First-principles data

H2PbCr2As2O10 (space group #12) by PET-OMat-S (machine-learned potential) => cell volume per atom 12.0 A^3/atom
SrSnBi2 (space group #139), uniaxial [110] strain of +0.8% by GGA-PBEsol => cell volume per atom 30.3 A^3/atom
anti-NiAs-type NbN by GGA-PBEsol => cell volume per atom 10.4 A^3/atom; vs lab value: volume = 10.55 Å³/atom (diffraction)
NaBaZrBiO6 (space group P4/nmm) by GGA-PBE => cell volume per atom 14.9 A^3/atom
TiBiFe2O6 (space group #146), uniaxial [11-20] strain of -1.5% by GGA-PBE (remark: doubtful: the cells may differ in a second way, such as a distortion that only some of them made, so their differences needn't come from the stated change) => cell volume per atom 11.8 A^3/atom
HfZrCN (space group #160) by GGA-PBEsol => cell volume per atom 12.1 A^3/atom
DyNi2GeSi (space group #129) by GGA-PBE => cell volume per atom 15.4 A^3/atom
In3Al (space group P-6m2) by SevenNet-l3i5 (machine-learned potential) => cell volume per atom 25.0 A^3/atom
Cu2PbO2 (space group #15) by r2SCAN meta-GGA => cell volume per atom 15.1 A^3/atom; vs lab value: volume = 15.08 Å³/atom (diffraction)
ScSbSeTe2 (space group #44) by GGA-PBEsol => cell volume per atom 26.9 A^3/atom
Sr2FeI6 (space group #225) by PET-MAD-S 1.6 (machine-learned potential) => cell volume per atom 34.8 A^3/atom
H (space group Cmce) by DFT-LDA => cell volume per atom 7.1 A^3/atom
PtAu (space group #166) by GGA-PBE => cell volume per atom 16.8 A^3/atom
GaAl3N4 (space group P3m1) by r2SCAN meta-GGA => cell volume per atom 10.7 A^3/atom
KBeGdF6 (space group #11) by PBE+U => cell volume per atom 14.3 A^3/atom
fluorite-type CoSi2 (space group #225) by PW91 => cell volume per atom 13.0 A^3/atom; vs lab value: volume = 12.87 Å³/atom (diffraction)
Fe3Pt2Ni3 (space group Pmmm), +1% biaxial strain in the (010) plane by EAM (force field) => cell volume per atom 11.7 A^3/atom
ordered Ba0.5Sr0.5F2 (space group #129), under biaxial strain of +1% in the (001) plane by SevenNet-0 (machine-learned potential) => cell volume per atom 19.0 A^3/atom
ScSn2 (space group #227) by GGA-PBEsol => cell volume per atom 25.2 A^3/atom
chalcopyrite CuGaSe2 (space group #122) by PBE+D3 => cell volume per atom 22.1 A^3/atom; vs lab value: volume = 21.76 Å³/atom (293 K, diffraction)
KSc3VP4 (space group #215), under biaxial strain of +1.2% in the (001) plane by PET-OMat-S (machine-learned potential) => cell volume per atom 27.8 A^3/atom
ScBN2 (space group #12) by GGA-PBE => cell volume per atom 9.4 A^3/atom
Sr2CuWO6 (space group Fm-3m) by SevenNet-0 (machine-learned potential) => cell volume per atom 12.9 A^3/atom; vs lab value: Sr2CuWO6 (I4/m): volume = 12.40 Å³/atom (diffraction)
PbTiO2Se (space group Pmm2) by vdW-DF-cx => cell volume per atom 17.5 A^3/atom